Computed values

[DFT (r2SCAN)] Al1 In1 O6 Zn3 (R3m): a = 3.253 angstrom, lattice parameter c = 41.37 angstrom, theoretical density = 5.703 g/cm3, mean NN distance = 1.953 angstrom, shortest bond length from O to its first coordination sphere = 1.875 angstrom, longest O–neighbour distance in the first coordination sphere = 2.181 angstrom
[DFT (PBE)] magnesite (MgCO3), +3% biaxial strain in the (0001) plane: a = 4.826 angstrom, lattice parameter c = 14.86 angstrom, theoretical density = 2.803 g/cm3, mean NN distance = 1.476 angstrom, shortest bond length from C to its first coordination sphere = 1.303 angstrom, longest C–neighbour distance in the first coordination sphere = 1.303 angstrom [lab value: unstrained MgCO3 (R-3c): density = 2958 kg/m³ (293 K); unstrained MgCO3 (calcite structure, R-3c): a = 4.636, c = 15.017 Å (powder, 300 K, energy-dispersive XRD)]
[DFT (PBEsol)] O3 Ru1 Sr1 (Cmcm): a = 3.212 angstrom, cell length b = 9.995 angstrom, lattice parameter c = 7.400 angstrom, theoretical density = 6.618 g/cm3, mean NN distance = 2.089 angstrom, shortest bond length from O to its first coordination sphere = 1.937 angstrom [lab value: O3 Ru1 Sr1 (orthorhombic perovskite, Pnma): density = 6518 kg/m³, or 6.518 g/cm³]
[DFT (PBEsol)] Al1 Mn3 Ni4 (Im-3m): a = 5.732 angstrom, theoretical density = 7.522 g/cm3, mean NN distance = 2.482 angstrom
[DFT (PBE)] ordered PdSe0.5Te0.5 (P-6m2): a = 4.061 angstrom, lattice parameter c = 5.725 angstrom, theoretical density = 8.519 g/cm3, mean NN distance = 2.741 angstrom, shortest bond length from Pd to its first coordination sphere = 2.735 angstrom, longest Pd–neighbour distance in the first coordination sphere = 2.907 angstrom
[DFT (PBEsol)] Al9 Pt2 (P2_1/c), +1.5% biaxial strain in the (001) plane: a = 6.478 angstrom, cell length b = 6.459 angstrom, lattice parameter c = 8.769 angstrom, theoretical density = 5.764 g/cm3, mean NN distance = 2.569 angstrom, shortest bond length from Al to its first coordination sphere = 2.527 angstrom
[DFT (PBEsol)] GaAlP2 (R3m), -2.4% biaxial strain in the (0001) plane: a = 3.765 angstrom, lattice parameter c = 38.26 angstrom, theoretical density = 3.366 g/cm3, mean NN distance = 2.327 angstrom, shortest bond length from Ga to its first coordination sphere = 2.323 angstrom, longest Ga–neighbour distance in the first coordination sphere = 2.352 angstrom
[DFT (r2SCAN)] Ge3Si3N8 (P31c), +1% biaxial strain in the (0001) plane: a = 8.037 angstrom, lattice parameter c = 5.753 angstrom, theoretical density = 4.274 g/cm3, mean NN distance = 1.768 angstrom, shortest bond length from N to its first coordination sphere = 1.740 angstrom, longest N–neighbour distance in the first coordination sphere = 1.875 angstrom
[DFT (PBEsol)] La2 Mn1 O6 Si1 (P4/mmm): a = 3.744 angstrom, lattice parameter c = 7.843 angstrom, theoretical density = 6.899 g/cm3, mean NN distance = 1.981 angstrom
[PBE+D3(BJ)] CuBiAsCl (R3m), at 3 GPa: a = 3.808 angstrom, lattice parameter c = 23.70 angstrom, theoretical density = 6.411 g/cm3, mean NN distance = 2.416 angstrom, shortest bond length from As to its first coordination sphere = 2.317 angstrom, longest As–neighbour distance in the first coordination sphere = 2.317 angstrom
[DFT (PBE)] 3R-LaCuO2, -0.75% biaxial strain in the (0001) plane: a = 3.837 angstrom, lattice parameter c = 17.13 angstrom, theoretical density = 5.348 g/cm3, mean NN distance = 1.973 angstrom, shortest bond length from O to its first coordination sphere = 1.815 angstrom, longest O–neighbour distance in the first coordination sphere = 1.815 angstrom [lab value: unstrained LaCuO2 (R-3m): a = 3.83, c = 17.1 Å (diffraction)]
[DFT (PBE)] C2 Mo1 Ti1 V1 (R3m): a = 3.026 angstrom, lattice parameter c = 21.23 angstrom, theoretical density = 6.475 g/cm3, mean NN distance = 2.091 angstrom